Calculated properties

| Crystal | Symmetry | Case | Functional | Remark | Result | experiment |
|---|---|---|---|---|---|---|
| CoPd | R-3m | +1.5% biaxial strain in the (10-10) plane | PBEsol | - | electronic density of states near the Fermi level (within about 0.2 eV) 1.124 states/eV per atom; mean carrier speed at the Fermi energy 3.513 10⁵ m/s; near-EF spin polarization -73.75 %; highest spin magnetic moment among all atomic sites 1.998 μB; strain energy 6.364 meV per atom; ⟨σ∥⟩ (tension positive) 5.099 GPa | unstrained Co0.5Pd0.5 (alloy, Fm-3m): ordered moment 1.97 μB (for Co, magnetic diffuse neutron scattering) |
| cubic CuRuTaTi | F-43m | P = 6 GPa | PBE | - | electronic density of states near the Fermi level (within about 0.2 eV) 0.776 states/eV per atom; mean carrier speed at the Fermi energy 2.684 10⁵ m/s | - |
| hexagonal CoP (cobalt monophosphide) | P63/mmc | - | PBEsol | - | electronic density of states near the Fermi level (within about 0.2 eV) 0.541 states/eV per atom; mean carrier speed at the Fermi energy 5.199 10⁵ m/s | - |
| orthorhombic V2TiWSi4 | Pmm2 | - | PBEsol | - | electronic density of states near the Fermi level (within about 0.2 eV) 0.489 states/eV per atom | - |
| cubic Pb3Y | Pm-3m | - | r2SCAN | - | electronic density of states near the Fermi level (within about 0.2 eV) 0.558 states/eV per atom; mean carrier speed at the Fermi energy 6.867 10⁵ m/s; shear modulus (VRH average) 9.45 GPa; polycrystalline Young's modulus (Hill) 26.80 GPa; elastic constant C11 58.27 GPa; elastic constant C12 52.67 GPa | - |
| CsCl-type AgLi | Pm-3m | under uniaxial strain of -1% in the [110] direction | r²SCAN+D4 | - | electronic density of states near the Fermi level (within about 0.2 eV) 0.274 states/eV per atom; strain energy 0.132 meV per atom; applied uniaxial stress (σ > 0 for tension) -0.282 GPa | - |
| NbSe2 | - | sheet, +3% uniaxial strain along a shortest lattice vector | GFN1-xTB (tight binding) | - | electronic density of states near the Fermi level (within about 0.2 eV) 1.232 states/eV per atom; strain energy 1.905 meV per atom; σ2D (uniaxial, tensile positive) 0.788 N/m | - |
| rhombohedral SbB3P4 | R3m | P = 3 GPa | GFN1-xTB (tight binding) | - | electronic density of states near the Fermi level (within about 0.2 eV) 0.173 states/eV per atom | - |
| rhombohedral Nb5C2N3 | R-3m | biaxial ε∥ = +1.2%, (0001) plane | rSCAN | - | electronic density of states near the Fermi level (within about 0.2 eV) 0.425 states/eV per atom | - |
| tetragonal ZnFe2LiAs2 | P4mm | ε = +2% along [001], all other strain components zero | SCAN | - | electronic density of states near the Fermi level (within about 0.2 eV) 0.508 states/eV per atom | - |
| hexagonal Pd3Ti3GeSi2 | P-62m | P = 12 GPa | PBE | - | electronic density of states near the Fermi level (within about 0.2 eV) 0.501 states/eV per atom | - |
| AuAlPBr | R3m | - | PBE | - | electronic density of states near the Fermi level (within about 0.2 eV) 0.257 states/eV per atom; mean carrier speed at the Fermi energy 4.417 10⁵ m/s | - |
| tetragonal Sn3Mg5Rb2 | I4/mmm | - | rSCAN | doubtful | electronic density of states near the Fermi level (within about 0.2 eV) 0.210 states/eV per atom | - |
| trigonal PtTiS2Se2 | P-3m1 | - | LDA | doubtful | electronic density of states near the Fermi level (within about 0.2 eV) 0.298 states/eV per atom | - |
| orthorhombic Ti2ZrN3 | Immm | biaxial ε∥ = -0.5%, (001) plane | r2SCAN | - | electronic density of states near the Fermi level (within about 0.2 eV) 0.410 states/eV per atom; strain energy 0.985 meV per atom; ⟨σ∥⟩ (tension positive) -2.807 GPa | - |
| fcc iron | - | - | LDA (VWN) | not the ground state | electronic density of states near the Fermi level (within about 0.2 eV) 1.818 states/eV per atom; mean carrier speed at the Fermi energy 3.461 10⁵ m/s; highest spin magnetic moment among all atomic sites 0.000 μB | ordered moment 0.7 μB (fcc, for Fe, metastable fcc phase) |
| orthorhombic CSi7 | Amm2 | biaxial ε∥ = +1.2%, (100) plane | LDA | - | electronic density of states near the Fermi level (within about 0.2 eV) 0.085 states/eV per atom; strain energy 3.733 meV per atom; ⟨σ∥⟩ (tension positive) 2.895 GPa | - |
| zinc-blende iron mononitride | - | biaxial ε∥ = -2.4%, (001) plane | PBE | - | electronic density of states near the Fermi level (within about 0.2 eV) 0.675 states/eV per atom; mean carrier speed at the Fermi energy 3.434 10⁵ m/s; strain energy 7.548 meV per atom; ⟨σ∥⟩ (tension positive) -4.833 GPa | - |
| Tl3TiF6 | Fm-3m | - | PBE | - | electronic density of states near the Fermi level (within about 0.2 eV) 0.756 states/eV per atom; near-EF spin polarization 78.07 %; highest spin magnetic moment among all atomic sites 0.483 μB | - |
| rhombohedral Cu3InO2 | R-3m | P = 2.5 GPa | PBE | - | electronic density of states near the Fermi level (within about 0.2 eV) 0.093 states/eV per atom | - |
| tetragonal MoTiHfN3 | I4mm | - | PBEsol | doubtful: the k-mesh, or the interpolation on it, may be too coarse | electronic density of states near the Fermi level (within about 0.2 eV) 0.400 states/eV per atom | - |
| orthorhombic ordered Ta1.5Nb1.5Ga | Pmm2 | - | AM05 | - | electronic density of states near the Fermi level (within about 0.2 eV) 1.337 states/eV per atom | - |
| tetragonal CuO (cupric oxide) | P42/mmc | - | PW91 | - | electronic density of states near the Fermi level (within about 0.2 eV) 0.555 states/eV per atom; mean carrier speed at the Fermi energy 2.976 10⁵ m/s | - |
| rhombohedral ordered In0.6Al0.4P0.2Sb0.8 | R3m | - | PBE | - | electronic density of states near the Fermi level (within about 0.2 eV) 0.046 states/eV per atom | - |
| orthorhombic VTiO4 | Cmmm | - | optB88-vdW | - | electronic density of states near the Fermi level (within about 0.2 eV) 0.489 states/eV per atom; near-EF spin polarization 99.67 %; highest spin magnetic moment among all atomic sites 0.938 μB | - |
| hexagonal Co3ScP2 | P6/mmm | - | r2SCAN | - | electronic density of states near the Fermi level (within about 0.2 eV) 0.508 states/eV per atom; near-EF spin polarization 34.58 %; highest spin magnetic moment among all atomic sites 0.082 μB | - |
| tetragonal FeMnGe4 | I422 | biaxial ε∥ = +1%, (100) plane | PBEsol | - | electronic density of states near the Fermi level (within about 0.2 eV) 0.554 states/eV per atom; near-EF spin polarization -24.97 %; highest spin magnetic moment among all atomic sites 1.371 μB; strain energy 2.829 meV per atom; ⟨σ∥⟩ (tension positive) 3.261 GPa | - |
| hexagonal ZrGa | P-6m2 | - | PBE+SOC | - | electronic density of states near the Fermi level (within about 0.2 eV) 1.220 states/eV per atom; mean carrier speed at the Fermi energy 3.280 10⁵ m/s | - |
| trigonal MoNbS2Se2 | P3m1 | - | LDA | - | electronic density of states near the Fermi level (within about 0.2 eV) 0.473 states/eV per atom | - |
| hexagonal Co5Y | P6/mmm | biaxial ε∥ = +2.25%, (0001) plane | r2SCAN | - | electronic density of states near the Fermi level (within about 0.2 eV) 1.190 states/eV per atom; near-EF spin polarization -76.48 %; highest spin magnetic moment among all atomic sites 1.901 μB | unstrained Co5Y (CaCu5 type, P6/mmm): ordered moment 1.74 μB (for Co, neutron diffraction) |
| NaCl-type nickel monocarbide | - | - | PBE | - | electronic density of states near the Fermi level (within about 0.2 eV) 0.657 states/eV per atom | - |
| tetragonal CuNiV2Sc2 | P4/mmm | - | vdW-DF-cx | - | electronic density of states near the Fermi level (within about 0.2 eV) 0.912 states/eV per atom | - |